Computed values

At the r2SCAN level, high-temperature hexagonal CsCuCl3 (P63/mmc) shows a maximum local magnetic moment of 0.59 μB, a saturation magnetization of 0.09 T, an unsigned degree of spin polarisation at EF of 100 % and a FM stabilisation energy against the most favourable competing order of 1 meV per magnetic atom. Experimentally, CsCuCl3 (phase not stated) has an ordered moment of 0.58 μB (for Cu, 4.2 K, neutron diffraction).
At the r²SCAN+U level, AgVF7 (C2/m, monoclinic) shows a maximum local magnetic moment of 0.35 μB, a saturation magnetization of 0.00 T and a FM stabilisation energy against the most favourable competing order of -28 meV per magnetic atom.
At the r2SCAN level, Ta3Mn3C (P-31m, trigonal) shows a maximum local magnetic moment of 3.82 μB, a saturation magnetization of 0.00 T, an unsigned degree of spin polarisation at EF of 0.0 % and a FM stabilisation energy against the most favourable competing order of -32 meV per magnetic atom.
At the PBE level, CeIn4 (Imma, orthorhombic) shows a maximum local magnetic moment of 0.87 μB, a saturation magnetization of 0.00 T, an unsigned degree of spin polarisation at EF of 0.0 % and a FM stabilisation energy against the most favourable competing order of -7 meV per magnetic atom.
At the r2SCAN level, MnCuSb (P4/nmm) shows a maximum local magnetic moment of 4.13 μB, a saturation magnetization of 0.00 T, an unsigned degree of spin polarisation at EF of 0.0 % and a FM stabilisation energy against the most favourable competing order of -46.2 meV per magnetic atom. Experiment gives MnCuSb (cubic half-Heusler, F-43m) an ordered moment of 3.9 μB (for Mn).
At the r²SCAN+U+rVV10 level, V2F7 (Pna2_1, orthorhombic) (remark: the magnetic order is undecided) shows a maximum local magnetic moment of 1.52 μB, a saturation magnetization of 0.00 T and a FM stabilisation energy against the most favourable competing order of -4 meV per magnetic atom.
At the r2SCAN level, Co3Rh (Pm-3m, cubic) shows a maximum local magnetic moment of 2.12 μB, a saturation magnetization of 1.69 T, an unsigned degree of spin polarisation at EF of 61 % and a FM stabilisation energy against the most favourable competing order of 199 meV per magnetic atom.
At the r2SCAN level, EuI2 (Pnma, orthorhombic) shows a maximum local magnetic moment of 6.95 μB, a saturation magnetization of 0.64 T and a FM stabilisation energy against the most favourable competing order of 1 meV per magnetic atom.